{"formula": "orthorhombic Hf2AlN", "sg": "Immm, No. 71", "xc": "SevenNet-l3i5 (machine-learned potential)", "arithmetic mean of the Voigt and Reuss shear moduli [GPa]": 53.33, "Hill-averaged Young's modulus [GPa]": 139.8, "ν_VRH": 0.311, "aggregate compressional wave velocity VP [km/s]": 4.279, "shear sound speed (polycrystalline) [km/s]": 2.241, "Debye temperature ΘD from the average sound velocity [K]": 299.0}
{"formula": "SrCa2PbSe4", "sg": "P2/m", "xc": "r2SCAN-L", "volume per atom [Å3/atom]": 28.1}
{"formula": "orthorhombic SnPbGe2", "sg": "Pmc21, No. 26", "xc": "OFR2", "volume per atom [Å3/atom]": 29.7}
{"formula": "fct CoPt", "case": "uniaxial strain ∥ [001]: +2%", "xc": "GGA-PBEsol", "computed band gap [eV]": 0.00, "measured": "unstrained CoPt (phase not stated): band gap = 0 eV (metallic, no gap)"}
{"formula": "orthorhombic Ga4AlP4As", "sg": "Imm2, No. 44", "xc": "GGA-PBEsol", "formation energy per atom [eV/atom]": -0.41}
{"formula": "trigonal Ce2O2S", "sg": "P-3m1, No. 164", "case": "lattice parameters set to Sm2O2S values", "xc": "GGA-PBEsol", "magnetic moment per atom [μ_B/atom]": 0.38}
{"formula": "monoclinic ordered Sn0.25Si0.5Ge0.25", "sg": "Cm, No. 8", "xc": "GGA-PBEsol", "volume per atom [Å3/atom]": 23.9}
{"formula": "monoclinic Tl2HfCl2Br4", "sg": "C2/m, No. 12", "xc": "PET-OMAD-S (machine-learned potential)", "volume per atom [Å3/atom]": 29.9}
{"formula": "tetragonal Na4Be4AsP3", "sg": "I4mm, No. 107", "case": "at p = 6 GPa", "xc": "r²SCAN", "computed minimum direct energy gap [eV]": 1.974}
{"formula": "Zr2TiCo6Sn3", "sg": "Immm", "xc": "vdW-DF-cx", "electronic DOS in a window of about ±0.4 eV centered on the Fermi energy [states/eV per atom]": 0.521, "spin polarisation near the Fermi level [%]": -0.43, "maximum site-projected spin moment [Bohr magnetons]": 1.065}
{"formula": "triclinic AsPO2F6", "sg": "P-1, No. 2", "xc": "SevenNet-l3i5+D3(BJ) (machine-learned potential)", "lowest zone-center optical phonon frequency (negative if imaginary) [cm⁻¹]": 33.24}
{"formula": "CdZnSSe", "sg": "P63mc", "case": "on the lattice of MgZnSSe", "xc": "GGA-PBEsol", "computed minimum direct energy gap [eV]": 1.258, "measured": "Cd0.5Zn0.5S0.5Se0.5 (wurtzite, P63mc): band gap = 2.45 eV (film, 300 K, optical transmission)"}
{"formula": "rhombohedral In3GaAl3Sb7", "sg": "R3m, No. 160", "xc": "GGA-PBEsol", "lowest zone-center optical phonon frequency (negative if imaginary) [cm⁻¹]": 22.30, "κl,avg (300 K) [W m-1 K-1]": 9.071, "in-plane (⊥ c) lattice thermal conductivity at 300 K [W m-1 K-1]": 10.58, "c-axis κ_lat at 300 K [W m-1 K-1]": 6.048, "mean κ_lat of the monoisotopic crystal at T = 300 K [W m-1 K-1]": 9.152}
{"formula": "trigonal HfNb3CN3", "sg": "P3m1, No. 156", "case": "lattice parameters set to HfZr3CN3 values", "xc": "r²SCAN", "room-temperature resistivity [μΩ·cm]": 64.4}
{"formula": "BaSrPd2Al4", "sg": "Amm2", "xc": "r2SCAN+SOC", "electronic DOS in a window of about ±0.2 eV centered on the Fermi energy [states/eV per atom]": 0.407}
{"formula": "tetragonal YAlO2S", "sg": "P4mm, No. 99", "xc": "GGA-PBEsol", "incompressibility [GPa]": 125}
{"formula": "Ta2WNi", "sg": "P4/mmm", "xc": "EAM (force field)", "arithmetic mean of the Voigt and Reuss shear moduli [GPa]": 73.63, "Hill-averaged Young's modulus [GPa]": 194.2, "c11 [GPa]": 241.8, "c12 [GPa]": 148.8, "c13 [GPa]": 145.9, "c33 [GPa]": 244.8}
{"formula": "tetragonal WCuPtNi", "sg": "I-4m2, No. 119", "xc": "PET-OMat-S (machine-learned potential)", "c44 [GPa]": 94.68, "ν_VRH": 0.410, "aggregate compressional wave velocity VP [km/s]": 4.383, "shear sound speed (polycrystalline) [km/s]": 1.715, "Debye temperature ΘD from the average sound velocity [K]": 243.2}
{"formula": "TaPd", "sg": "P4/nmm", "xc": "LDA", "volume per atom [Å3/atom]": 15.8}
{"formula": "rhombohedral Ba2AuO2F", "sg": "R-3m, No. 166", "xc": "GW (G₀W₀@r2SCAN)", "computed minimum direct energy gap [eV]": 3.617}
{"formula": "orthorhombic Sc3In2GaN6", "sg": "Amm2, No. 38", "xc": "r²SCAN", "computed band gap [eV]": 1.29}
{"formula": "Hf2Cu3Ga", "sg": "R-3m", "xc": "r2SCAN+D3(BJ)-ATM", "electronic DOS in a window of about ±0.2 eV centered on the Fermi energy [states/eV per atom]": 0.713, "spin polarisation near the Fermi level [%]": 32.07, "maximum site-projected spin moment [Bohr magnetons]": 0.656}
{"formula": "tetragonal Ni2CuZn4", "sg": "I4/mmm, No. 139", "xc": "r²SCAN", "formation energy per atom [eV/atom]": -0.14}
{"formula": "Fr2MoCuI6", "sg": "Fm-3m", "xc": "HSE", "remark": "not the ground state", "magnetic moment per atom [μ_B/atom]": 0.30}